| Compound | Symmetry | System | Functional | Remark | Result | measured |
|---|---|---|---|---|---|---|
| AgAlGeO4 | I-4 | - | HSE06 | - | calculated energy band gap 2.34 eV | - |
| YFe2Al2 | I4/mmm | no spin | AM05 | - | DOS near E<sub>F</sub> (about ±0.4 eV) 1.146 states/eV per atom | - |
| RhCuAl4 | C2/m | - | r²SCAN | - | ΔE<sub>f</sub> -0.45 eV/atom | - |
| antiperovskite Ca<sub>3</sub>SnO | - | P = 2 GPa | LDA | - | V/N 20.2 Å³/atom | Ca3SnO (Pm-3m) at ambient pressure: volume = 22.59 Å³/atom (diffraction) |
| ZrSnS<sub>2</sub>Se<sub>2</sub> | - | atomically thin sheet, in-plane ε<sub>xx</sub> = ε<sub>yy</sub> = -0.5% | r2SCAN+rVV10 | doubtful | electron affinity (EA) 6.27 eV | - |
| 1T-palladium diselenide | - | - | BLYP | doubtful: it includes the strain energy of another functional's geometry | ΔE<sub>f</sub> -0.11 eV/atom | - |
| Cl (elemental chlorine) | Cmce | P = 6 GPa | HSE06+D3 | without LO-TO splitting | highest phonon wavenumber at q = 0 (without LO–TO splitting) 549 cm⁻¹ | Cl (Cmce) at ambient pressure: highest zone-centre phonon = 540 cm⁻¹ (15 K, Raman spectroscopy) |
| monoclinic NaHO | - | - | GGA-PBEsol | - | volumetric mass density 2.127 g/cm^3; mean distance to the closest neighbouring atom 1.417 angstrom; unit-cell edge length a 3.405 angstrom; unit cell dimension b 3.371 angstrom; cell parameter along the c axis 5.696 angstrom; cell angle beta (conventional cell) 107.1 deg | NaHO (Cmcm): density = 2.03 g/cm³ |
| In3Al2GaN5As | Cm | -1.5% uniaxial strain along [010], other dimensions held | MVS | - | DOS near E<sub>F</sub> (about ±0.4 eV) 0.072 states/eV per atom | - |
| cyclododecasulfur (elemental sulfur) | - | +2.4% equibiaxial strain in (010), other strain components zero | HSE12 | - | calculated lowest direct bandgap 3.769 eV | - |
| La<sub>2</sub>NiZnO<sub>6</sub> | C2/m | - | GGA-PBEsol | - | ΔE<sub>f</sub> -2.34 eV/atom | - |
| Ruddlesden-Popper Ba<sub>2</sub>ZrO<sub>4</sub> | - | - | r²SCAN | - | bulk modulus B<sub>0</sub> 117 GPa | - |
| CO2 | P42/mnm | at 2 GPa | PBEsol+D3(BJ) | - | V/N 12.0 Å³/atom | CO2 (Pa-3) at ambient pressure: volume = 14.82 Å³/atom (150 K, diffraction) |
| AsOF | P2<sub>1</sub> | -1% equibiaxial strain in (010) | PBEsol+D3(BJ) | - | m<sub>e</sub>* 1.09 m_0 | - |
| Sc<sub>2</sub>TaFe | Imm2 | - | LDA | - | ΔE<sub>f</sub> -0.10 eV/atom | - |
| Na<sub>2</sub>HfF<sub>6</sub> (sodium hexafluorohafnate(IV)) | Immm | - | GGA-PBEsol | - | min. optical phonon freq. at Γ (imag. as negative) 26.52 cm⁻¹ | - |